DFT results

| formula | space group | case | experimental value | functional | remark | result |
|---|---|---|---|---|---|---|
| NbRuCo | Imma | +2% biaxial strain in the (100) plane | - | DFT (PBEsol) | - | density of states within about 0.2 eV of the Fermi level 1.416 states/eV per atom; energy relative to the unstrained cell 14.78 meV/atom; mean in-plane stress, positive in tension 8.234 GPa |
| Li$_2$SiO$_3$ | Cmc2$_1$, no. 36 | -2.4% biaxial strain parallel to (100) | unstrained Li2SiO3 (Cmc21): refractive index = 1.604 (greatest principal value) | DFT (PBE) | - | mean electronic relative permittivity 2.734; long-wavelength refractive index (mean over directions) 1.653 |
| Ta$_2$NbN$_3$ | P-6, no. 174 | -3.6% (0001) biaxial strain, out-of-plane dimension fixed | - | DFT (PBE) | - | energy relative to the unstrained cell 72.69 meV/atom; mean in-plane stress, positive in tension -30.10 GPa |
| Cu$_3$In$_2$AlO$_6$ | C2/m, no. 12 | under uniaxial strain of +2% in the [100] direction, other dimensions fixed | - | optB88-vdW | doubtful | hole mass (harmonic mean over directions) 3.810 m_e |
| CSi$_3$ | P-4m2, no. 115 | - | - | GFN1-xTB (tight binding) | without LO-TO splitting | highest zone-center phonon 525 cm⁻¹ |
| VO$_2$(B) | C2/m, no. 12 | -1% [100] uniaxial strain | VO2 (C2/m): band gap = 0.6 eV (give or take 0.1, in a phase that strain holds, at an unstated temperature, by infrared spectroscopy and ellipsometry, on a twinned crystal) | DFT (PBEsol) | - | calculated band gap 0.0 eV |
| Co$_5$Pd$_3$Si$_2$Ge$_2$ | Pmm2, no. 25 | - | - | DFT (PBE) | - | magnetic moment 0.1 μB per atom |
| ordered Zn$_{0.75}$Cd$_{0.25}$O | Cmm2, no. 35 | - | - | rev-vdW-DF2 | - | formation energy -1.1 eV per atom |
| ZrH$_4$ | C2/c, no. 15 | - | - | rev-vdW-DF2 | - | energy relative to the Cmcm structure 805.1 meV/atom |
| FeCoAgPb | F-43m, no. 216 | - | - | DFT (PBE) | - | volume 17 Å³ per atom |
| SiGe | R-3m | - | Si0.5Ge0.5 (alloy, amorphous): optical gap = 1.45 eV (film, hydrogenated a-Si,Ge:H, about 50 at.% Ge, glow discharge, Tauc plot) | GW (G0W0 from PBEsol) | - | calculated band gap 0.9 eV |
| Mg$_2$CaCl$_6$ | C2/m, no. 12 | - | - | PBE+D3(BJ) | - | density 2.333 g/cm³; mean distance to the nearest neighbour 2.522 Å; lattice constant a 19.21 Å; lattice constant b 3.757 Å; lattice constant c 6.201 Å; β of the conventional cell 106.5 ° |
| Ga$_2$AlPAs$_2$ | Pm, no. 6 | +2% biaxial strain parallel to (001) | - | SevenNet-0 (machine-learned potential) | - | volume 23 Å³ per atom |
| ordered InP$_{0.5}$As$_{0.5}$ | P-4m2, no. 115 | +2% biaxial strain parallel to (100) | - | PET-OMat-S (machine-learned potential) | - | volume 29 Å³ per atom |
| HfGeTi$_2$O$_8$ | Pmm2, no. 25 | -3% biaxial strain parallel to (001) | - | rev-vdW-DF2 | doubtful | electron effective mass 3.88 electron masses |
| ReCu | P4/mmm, no. 123 | at the lattice parameters of TaCu | - | revPBE | - | density of states within about 0.2 eV of the Fermi level 0.810 states/eV per atom; mean Fermi velocity 4.449 10⁵ m/s |
| ordered CdTe$_{0.5}$Se$_{0.5}$ | Cm, no. 8 | -3% [010] uniaxial strain | - | r2SCAN meta-GGA | - | volume 32 Å³ per atom |
| PdLi₂I₆ | I4/mmm, no. 139 | at p = 1.5 GPa | - | DFT-LDA | - | calculated band gap 0.0 eV |
| Cs$_2$SeBr$_6$ | Fm-3m, no. 225 | - | - | DFT (PBE) | - | volume 35 Å³ per atom |
| ZrTe$_2$ | P-3m1, no. 164 | +0.75% biaxial strain parallel to (0001) | - | PBE+D3(BJ) | - | strain normal to the (0001) plane -0.318 % |
| SnGe$_2$N$_4$ | R3m, no. 160 | +2.4% biaxial strain parallel to (0001) | - | PBE0@PBE | - | calculated band gap 2.0 eV |
| Lu₂GaScSe₆ | No. 187 | - | - | DFT-LDA | - | density 6.204 g/cm³; mean distance to the nearest neighbour 2.596 Å; lattice constant a 4.256 Å; lattice constant c 16.01 Å; mean distance from the Se site to its first shell of neighbours 2.639 Å |
| Pb2ZrSnO6 | P4mm | +1% biaxial strain in the (110) plane, other dimensions held | - | PET-MAD-S 1.6 (machine-learned potential) | - | energy relative to the unstrained cell 2.839 meV/atom; mean in-plane stress, positive in tension 3.150 GPa |
| TiTa$_2$NbC$_4$ | Cm, no. 8 | - | - | SevenNet-l3i5 (machine-learned potential) | - | shear modulus (Hill average) 173.6 GPa; Young's modulus (Hill average) 436.2 GPa |
| AlB2-type YB$_2$ | - | +1.6% biaxial strain parallel to (0001) | - | DFT (PBEsol) | without LO-TO splitting | highest zone-center phonon 592 cm⁻¹ |
| CuCrOS | Pm | - | - | DFT (PBEsol) | - | largest spin moment on one atom 2.709 μB; hole mass (harmonic mean over directions) 1.370 m_e |
| CdCePd | P-62m, no. 189 | at the lattice parameters of MgCePd | - | DFT (PBEsol) | doubtful | magnetic moment 0.2 μB per atom |
| TiPtSe2Te2 | - | sheet | - | r2SCAN meta-GGA | - | lattice constant a 3.746 Å; lattice constant b 6.268 Å; mean distance to the nearest neighbour 2.574 Å; height between the outermost atoms 3.455 Å; shortest distance from Ti to its first shell of neighbours 2.505 Å; longest distance from Ti to its first shell of neighbours 3.318 Å |
| Nb$_3$TiO$_8$ | Cmmm, no. 65 | - | - | r2SCAN meta-GGA | - | volume 11 Å³ per atom |
| VAlN | P4/nmm, no. 129 | - | - | DFT (PBE) | - | density of states within about 0.2 eV of the Fermi level 0.575 states/eV per atom |
| Hf$_2$Ni$_2$Sn | P4/mbm, no. 127 | +1.5% [100] uniaxial strain | - | DFT (PBE) | - | lattice constant c 3.374 Å; density 11.53 g/cm³; mean distance to the nearest neighbour 2.638 Å; shortest distance from Ni to its first shell of neighbours 2.527 Å; longest distance from Ni to its first shell of neighbours 2.838 Å; mean transverse strain -0.492 % |
| Mn$_3$Ni$_3$GeP$_2$ | P-6, no. 174 | - | - | r2SCAN meta-GGA | - | magnetic moment 1.1 μB per atom |